Computed values

Compound  Symmetry  Case  Theory  Remark  Result  experiment
hexagonal GaFe3Si2  P6/mmm, no. 191  -  DFT-PBEsol  -  D(E) averaged from about 0.4 eV below to about 0.4 eV above EF 0.524 states/eV per atom; highest spin moment of any atom 1.502 μ_B  -
Cd2MgCaSe4  P2/m  -  M06-SX  -  calculated band gap 1.54 eV  -
TiAs2O6F2  P-3m1  -  DFT-PBEsol  doubtful  electron effective mass m* 0.92 m0  -
rhombohedral perovskite AlLaO3  -  ε_[1-100] = +1.2%, uniaxial  DFT-PBEsol  -  V/N 10.9 Å3/atom  unstrained AlLaO3 (R-3c): volume = 11.05 Å³/atom (diffraction)
PbSnZn2Te4  I-4  -  DFT-r2SCAN  without LO-TO splitting  ω_max(Γ) 166 cm^-1  -
T-NbYO4  -  -  DFT (LDA)  doubtful: it includes the strain energy of another functional's geometry  formation energy -3.55 eV/atom  -
cubic Cu7Ge  Fm-3m, no. 225  -  WC  -  D(E) averaged from about 0.2 eV below to about 0.2 eV above EF 0.275 states/eV per atom  -
hexagonal AlPdTi  P63/mmc, no. 194  -  r2SCAN+rVV10  -  D(E) averaged from about 0.2 eV below to about 0.2 eV above EF 0.700 states/eV per atom  -
trigonal ZrV2S5Te  P3m1, no. 156  -  rVV10  -  V/N 20.9 Å3/atom  -
tetragonal Ba2OPo  P4/nmm, no. 129  -  DFT (LDA)  -  elastic modulus C13 17.50 GPa; elastic modulus C33 87.90 GPa; elastic modulus C44 9.81 GPa; VRH Poisson's ratio 0.324; isotropic aggregate VP 3.221 km s⁻¹; vt (polycrystal) 1.642 km s⁻¹  -
tetragonal V2LuLaO8  I-4m2, no. 119  lattice fixed to that of LuInV2O8  DFT-r2SCAN  -  lowest zone-center optical phonon frequency (negative if imaginary) -132.2 cm^-1  -
tetragonal ordered Al0.5In0.5N  P-4m2, no. 115  -  RPA@r2SCAN  -  excess enthalpy over a mechanical mixture of F-43m AlN and F-43m InN 59.71 meV atom⁻¹  -